Simulation summary

The (112̄0) facet of Ru-Rh-Co compound Ru₂RhCo₃ (P3m1) (thickness t = 3.9 Å) was studied in PBEsol, where its mean distance to the nearest neighbour equals 2.362 Å, its distance between the film's outermost nuclei equals 2.561 Å and its shortest distance between two atoms equals 2.254 Å. Within r2SCAN-L, a substitutional lead impurity at the aluminum site in Th-Ni-Al compound ThNiAl (P31m) (substitution level 1/9) is found to have a density of states within about 0.4 eV of the Fermi level of 0.587 states/eV per atom. The (100) facet of Cd₃Zn₂S₃Se₂ (Imm2) (thickness t = 6.0 Å) was studied in r2SCAN, where its electron affinity equals 3.9 eV. The (111) facet of Rb₂PoBr₆ (Fm3̄m) (thickness t = 18.7 Å) was studied in HSE06, where its theoretical smallest direct gap equals 3.509 eV. Within rMS-RPBEl, the Pt-Ni compound Pt₅Ni (Cmmm) is found to have a net moment of 0.3 μB per atom. A neutral silicon vacancy (site 3 of 8) in Si₂CGe (Cm) (simulation box of 48 atoms) was studied in r2SCAN, where its mean outward shift of the defect site's first shell of neighbours equals -0.384 Å and its largest shift of a host atom equals 0.417 Å. N substituting for O (site 3 of 3) in K2LiBO3 (P1) (1 in 18) was studied in PBEsol (remark: doubtful), where its theoretical widest gap near the Fermi level equals 2.533 eV. Within HSE06+D3(BJ), a neutral sulfur vacancy (next to 1 Hf and 2 V) in hafnium vanadium tin sulfide Hf₂VSnS₈ (P2/m) (36-atom cell, chemical potentials of the pure elements) (remark: doubtful: it includes the strain energy of another functional's geometry) is found to have a defect formation energy of 1.2 eV. The (10-10) surface of RuCoNi2 (R-3m) (5.9 Å film) was studied in r2SCAN (remark: doubtful), where its work function equals 4.7 eV. A neutral germanium vacancy in Ti₃Mo₃Ge₂Si (P31m) (27-atom cell, chemical potentials of the pure elements) was studied in SevenNet-0 (machine-learned potential), where its defect formation energy equals 2.7 eV. Within HSE06, Sn₄OF₆ (P2₁2₁2₁) is found to have an energy of formation of -2.1 eV per atom. Within PBEsol, a neutral titanium vacancy (11-fold site) in titanium cobalt sulfide Ti₆CoS₂ (P31m) (27-atom cell, chemical potentials of the pure elements) is found to have a defect formation energy of 2.1 eV. Within r2SCAN, Pb₄SnS₃Se₂ (Imm2) is found to have a volume of 27 Å³ per atom. Within HSE06, the cesium cadmium tin telluride Cs₂CdSnTe₄ (I4̄2m) is found to have a theoretical band gap of 1.8 eV. B₄P₂AsSb (R3m) was studied in r2SCAN+D4, where its mean electron mass equals 0.31 electron masses. Within PBEsol, a substitutional germanium impurity at the carbon site (next to 6 Hf) in hafnium niobium tungsten carbide Hf₂Nb₂WC₅ (R3m) (substitution level 1/20) is found to have a density of states within about 0.4 eV of the Fermi level of 0.293 states/eV per atom. Neutral antisite indium on the zirconium sublattice (8-fold site) in Zr-In compound Zr₅In₃ (P6₃/mcm) (simulation box of 32 atoms) was studied in PBEsol, where its density of states within about 0.4 eV of the Fermi level equals 0.990 states/eV per atom. Within r2SCAN, the (10-10) surface of CsH (P63/mmc) (7.4 Å film) is found to have a surface energy of 0.2 J/m². The (110) facet of Zn-Al compound ZnAl₃ (P4/mmm) (thickness t = 4.0 Å) was studied in rMS-RPBEl (remark: doubtful: it includes the strain energy of another functional's geometry), where its surface energy equals 1.0 J/m². Within HSE06, the (110) facet of Ca-Ag-In compound Ca₃AgIn₂ (P4/mmm) (thickness t = 10.5 Å) is found to have a theoretical band gap of 0.0 eV. Within optB88-vdW, Bi₄Ge₃O₁₂ (bismuth orthogermanate) (I4̄3d) (remark: doubtful: it includes the strain energy of another functional's geometry) is found to have an energy of formation of -1.7 eV per atom. Within r2SCAN, the strontium lanthanum iron oxide Sr₂LaFe₃O₉ (P3̄m1) is found to have a lattice constant a of 5.444 Å and a lattice constant c of 6.662 Å. As measured, In0.8Ga0.2As (alloy, zinc blende, F-43m) has a band gap of 0.51 eV (film, 300 K, photoluminescence). Within r2SCAN+D3(BJ), the indium gallium arsenide In₄GaAs₅ (I4̄) is found to have a theoretical widest gap near the Fermi level of 0.301 eV and a theoretical gap between filled and empty levels of 0.301 eV. Within PBEsol, As substituting for N in PNO (Cc) (12.5% As) is found to have a theoretical widest gap near the Fermi level of 3.010 eV and a theoretical gap between filled and empty levels of 3.010 eV. The (112̄0) facet of cesium rubidium gold chloride CsRbAuCl (R3m) (thickness t = 9.6 Å) was studied in r2SCAN+D3(BJ), where its surface energy equals 0.3 J/m². The (112̄0) facet of Ca-Pd-Zn-Ga compound CaPdZnGa (R3m) (thickness t = 6.5 Å) was studied in PBEsol, where its surface energy equals 1.0 J/m². Within LDA, a (001) surface slab of Cu-Sn compound CuSn₂ (ca. 12 Å thick, outermost tin exchanged for antimony) (remark: doubtful) is found to have a work function of 4.6 eV. The (100) facet of Mo-Cr compound MoCr₄ (I4/m) (thickness t = 16.1 Å) was studied in r2SCAN+rVV10, where its work function equals 4.5 eV. Within LDA, CaGaAsO (P6₃mc) is found to have a theoretical band gap of 1.4 eV. Neutral antisite germanium on the vanadium sublattice (6-fold site) in vanadium gallium germanide V₅GaGe₂ (C2/c) (32-atom cell, chemical potentials of the pure elements) was studied in rev-vdW-DF2 (remark: doubtful: it includes the strain energy of another functional's geometry), where its defect formation energy equals 1.9 eV. A neutral Mn-on-Hf antisite in ScHf2Mn9 (C2/m) (36-atom cell, from the pure elements) was studied in SevenNet-0 (machine-learned potential), where its defect formation energy equals 1.3 eV. Within r2SCAN, the (101̄1) facet of calcium lead bromide Ca₂PbBr₆ (P3̄1m) (thickness t = 9.0 Å) is found to have a surface energy of 0.2 J/m².